First-principles data

When Sc2TeSe3 [P1] (-1.5% biaxial strain in the (010) plane) is calculated with r²SCAN, the volume is 25.8 Å³ per atom.

We ran GGA-PBEsol on H6Mg2Sr [P4/mmm, No. 123] and found that its volume is 12.5 Å³ per atom.

We ran PET-OMat-S (machine-learned potential) on NiCo2SiGe [P-6m2] and found that its volume is 12.4 Å³ per atom.

When GeO2SiSr6 [Imm2, No. 44] is calculated with HISS, the volume is 25.4 Å³ per atom.

When GaInO6Sc2 [P-3m1, No. 164] (at 3 GPa) is calculated with GGA-PBEsol, the volume is 11.9 Å³ per atom.

When C2Mg [P42/mnm, No. 136] (+0.8% biaxial strain in the (110) plane) is calculated with MACE-MPA-0 (machine-learned potential), the volume is 13.0 Å³ per atom.

When C2Cr4Ge3La2Si [I4mm, No. 107] is calculated with r²SCAN, the volume is 15.6 Å³ per atom.

We ran MACE-MPA-0 (machine-learned potential) on B2Ir3Lu [P6/mmm, No. 191] and found that its volume is 13.3 Å³ per atom.

We ran GGA-PBEsol on Cd5HgSe4Te2 [P3m1] (+4.5% uniaxial strain along [11-20]) and found that its volume is 30.5 Å³ per atom.

When Fr2Ga2OP2 [C2/m, No. 12] is calculated with GGA-PBEsol, the volume is 25.1 Å³ per atom.

When high-temperature tetragonal NbO5P (+1.6% biaxial strain in the (100) plane) is calculated with r2SCAN+D3(BJ)-ATM, the volume is 12.4 Å³ per atom. In experiments on unstrained NbO5P (P4/n), the volume is 11.97 Å³/atom (298 K, diffraction).

We ran r²SCAN on NbRe4 [I4/mmm, No. 139] and found that its volume is 15.4 Å³ per atom.

When FeNiP [P4/nmm] is calculated with SevenNet-l3i5 (machine-learned potential), the volume is 10.8 Å³ per atom.

When K2NiF4-type Ca2O4Si is calculated with r2SCAN+D4, the volume is 10.5 Å³ per atom. When Ca2O4Si (P21/c) is measured, the volume is 12.24 Å³/atom (diffraction).

We ran r²SCAN on NNiSiY [P4/nmm, No. 129] and found that its volume is 13.5 Å³ per atom.

We ran HSE on As3In7N3Sb [Imm2, No. 44] (-2.4% uniaxial strain along [001]) and found that its volume is 22.7 Å³ per atom.

When Cd5MgS3Se3 [P3m1, No. 156] is calculated with r²SCAN, the volume is 26.6 Å³ per atom.

We ran PET-OMat-S (machine-learned potential) on Ag2GeNiS4 [I-4, No. 82] and found that its volume is 21.0 Å³ per atom.

When D022 NbNi3 (-0.5% uniaxial strain along [110]) is calculated with DFT-LDA, the volume is 11.7 Å³ per atom. Experiment gives unstrained NbNi3 (I4/mmm) a volume of 12.14 Å³/atom (diffraction).

We ran GGA-PBEsol on Ag7Pt [Fm-3m, No. 225] and found that its volume is 16.3 Å³ per atom.

We ran r2SCAN+D3(BJ) on BaMgMoO6Sr [F-43m, No. 216] and found that its volume is 12.7 Å³ per atom.

When In2NZn6 [Fm-3m, No. 225] is calculated with r²SCAN, the volume is 15.7 Å³ per atom.

When Al6Hf4NbW [C2/m, No. 12] is calculated with MS-PBEl, the volume is 17.6 Å³ per atom.

We ran r2SCAN+D4 on pyroxene-type BiGaO3 (+2.4% uniaxial strain along [001]) and found that its volume is 13.9 Å³ per atom.

When C2SeSnTi4 [P-6m2, No. 187] is calculated with optB86b-vdW, the volume is 14.1 Å³ per atom.

We ran PET-MAD-S 1.6 (machine-learned potential) on CSi6Sn [P3m1, No. 156] and found that its volume is 19.1 Å³ per atom.

When Cd2PPbSb3Sn [P1, No. 1] is calculated with HSE, the volume is 33.0 Å³ per atom.

When Ag2Au4In [Cm] is calculated with PET-OMAD-S (machine-learned potential), the volume is 17.4 Å³ per atom.

When MgHfBi [P4/nmm] is calculated with PET-OMat-S (machine-learned potential), the volume is 24.5 Å³ per atom.

We ran r2SCAN+SOC on C2Si2Ti3V [Pmm2, No. 25] and found that its volume is 13.2 Å³ per atom.

We ran EAM (force field) on Au3MgZr2 [P4/mmm, No. 123] (remark: doubtful: it relaxed to a cell whose proportions differ from the given one's by over 8%) and found that its volume is 20.6 Å³ per atom.

When VNi2Ag [P4/mmm] is calculated with HSE, the volume is 12.8 Å³ per atom.